compound  symmetry  method  remark  formation energy from the elements [eV per atom]  experiment
tetragonal AgBr₂Cl₄Fr₂Sb  I4/mmm  TM  -  -1.4  -
MgZr3N4  I4/mmm  r2SCAN  -  -1.8  -
orthorhombic Ge₂IrPt₅Si  Amm2  SevenNet-0 (machine-learned potential)  doubtful: it relaxed to a cell whose proportions differ from the given one's by over 8%  -0.4  -
tetragonal PPbTi₂Zr₂  I4mm  vdW-DF-C09  doubtful: it includes the strain energy of another functional's geometry  -0.7  -
hexagonal RbSe₂Ta  P6̄m2  PBEsol  -  -0.9  -
monoclinic BrCl₃KRbTl₂  Pm  HSE06  -  -1.5  -
LaAlB2O6  R-3  r2SCAN+D3(BJ)-ATM  -  -3.2  -
orthorhombic AgCu₂Pt₄Ti₃  Pmmm  MACE-MPA-0 (machine-learned potential)  -  -0.6  -
Ta2CrCu  Fm-3m  LAK  -  0.2  -
tetragonal Ag₂Ga₂La  I4/mmm  PET-OMat-S (machine-learned potential)  -  -0.4  -
rhombohedral In₃S  R3̄m  HSE06  doubtful: it includes the strain energy of another functional's geometry  -0.2  -
trigonal O₆Sn₂Ti  P3̄1m  TM  -  -2.2  -
spinel Al₂CdO₄  -  HSE06  -  -2.5  formation enthalpy = -1917 kJ/mol (298 K, Kubaschewski's thermochemical tables)
tetragonal Hf₃Mo₂Pd  P4/mmm  WC  doubtful: it includes the strain energy of another functional's geometry  -0.3  -
tetragonal Ag₂HfTe₄Zn  I4̄2m  PET-MAD-S 1.6 (machine-learned potential)  -  -0.4  -
rhombohedral C₂Hf₂Ti  R3̄m  r2SCAN-L  -  -0.8  -